La3AlO6 (Amm2) by HSE06 => calculated min. direct gap 4.610 eV
GeTiO4 (Cmmm), on the lattice of GeSiO4 by GW (G0W0 from LDA) => calculated min. direct gap 3.420 eV
MgZnO2 (Cm), at 4 GPa by r2SCAN => calculated min. direct gap 2.576 eV; vs measured: MgZnO2 (alloy, P63mc): band gap = 4.5 eV (film)
BiScO$_{3}$ (R3m) by PBE => calculated min. direct gap 3.408 eV